Calculated properties

We ran r2SCAN on 6H-IrSrO3 (space group C2/c) and found that its bandgap calculated with spin–orbit coupling (SOC) is 0.00 eV. In the lab, IrSrO3 (Pnma) shows a band gap of 0 eV (a metal, no gap).

We ran r2SCAN+rVV10 on C15H9N (space group Fdd2) and found that its cell volume per atom is 10 A^3/atom.